First-principles data

NiPt2Zn (P4/mmm)
functional: WC
computed band gap: 0.00 eV

Ni2AsSe2, sheet, two layers, parallel, Se over Se
functional: rev-vdW-DF2
computed band gap: 0.00 eV

In2NbVO8 (Amm2), superlattice with 1/1 periodicity
functional: B3LYP
computed band gap: 5.02 eV

RhAl2Cu2 (P4/n), superlattice with 2/2 periodicity
functional: MS2
computed band gap: 0.00 eV

Mo2RuPtSi2 (Pmc21), superlattice with 1/1 periodicity
functional: SOGGA
computed band gap: 0.00 eV

Rb2CuAuC4 (P4/mmm), superlattice with 2/2 periodicity
functional: hybrid DFT (HSE06)
computed band gap: 2.99 eV

ordered Si0.5Ge0.5 (P21), superlattice with 2/2 periodicity
functional: DFT (LDA)
computed band gap: 0.48 eV
measured: Si0.5Ge0.5 (alloy, amorphous): optical gap 1.45 eV (film, hydrogenated a-Si,Ge:H, about 50 at.% Ge, glow discharge, Tauc plot)

Hf8VMo (P21/m), superlattice with 2/2 periodicity
functional: DFT (PBEsol)
computed band gap: 0.00 eV

CoIn2 (P4/mmm)
functional: hybrid DFT (HSE06)
computed band gap: 0.00 eV

ordered Ta0.5Nb0.5Pd (Pccm), superlattice with 2/2 periodicity
functional: hybrid DFT (HSE06)
computed band gap: 0.00 eV

MgPb2SnS4 (C2/m)
functional: GLLB-SC
computed band gap: 1.05 eV

L12 VRh3
functional: hybrid DFT (HSE06)
computed band gap: 0.00 eV

CsSbS2 (R3m)
functional: hybrid DFT (HSE06)
computed band gap: 1.19 eV

ordered W0.5Mo0.5AsBr (P3m1)
functional: PBEsol0
computed band gap: 1.75 eV

ordered Mg0.5Cd0.5GeP2 (R3m), superlattice with 2/2 periodicity
functional: AM05
computed band gap: 0.00 eV

ordered TiMoGe0.5Si0.5 (P4mm)
functional: DFT (PBEsol)
computed band gap: 0.00 eV

PtTe (P63/mmc)
functional: DFT (PBEsol)
computed band gap: 0.00 eV
measured: PtTe (R-3m): band gap 0 eV (a metal, no gap)

La2Rh2B2CN (P4mm), superlattice with 1/1 periodicity
functional: hybrid DFT (HSE06)
computed band gap: 0.00 eV

cubic perovskite BaNbO3 (Pm-3m)
functional: SCAN+rVV10
computed band gap: 0.00 eV

Ta3Pt (Pm-3n)
functional: DFT (r2SCAN)
computed band gap: 0.00 eV
measured: band gap 0 eV (A15, a metal, no gap)

NbMoB4 (P6/mmm), superlattice with 2/2 periodicity
functional: TPSS
computed band gap: 0.00 eV

PbSnSSe (Cm)
functional: r²SCAN+rVV10
computed band gap: 0.95 eV

orthorhombic palladium monogermanide
functional: v2-sregTM
computed band gap: 0.00 eV

CoAlSi (P4/nmm)
functional: WC
computed band gap: 0.00 eV

CdAt2 (I-42d)
functional: hybrid DFT (HSE06)
computed band gap: 2.54 eV

wurtzite indium monophosphide
functional: DFT (r2SCAN)
computed band gap: 1.10 eV
measured: InP (P63mc): band gap 1.42 eV (nanostructure, 300 K, photoluminescence)

ordered HfSi0.5Ge0.5O4 (I-4m2), superlattice with 1/1 periodicity
functional: TASK
computed band gap: 6.86 eV

TaNbRu2Co2Pt2 (Pmmm), 2 + 2 superlattice
functional: DFT (r2SCAN)
computed band gap: 0.00 eV

NbMoCN (P-6m2), superlattice with 4/4 periodicity
functional: TM
computed band gap: 0.00 eV

Pd3CuAgSb (Pmma), 2 + 2 superlattice
functional: hybrid DFT (HSE06)
computed band gap: 0.00 eV

Nb2RuCo3 (R-3m)
functional: DFT (PBEsol)
computed band gap: 0.00 eV

ordered Ba0.5Sr0.5C2 (Cm), superlattice with 1/1 periodicity
functional: B3LYP
computed band gap: 3.98 eV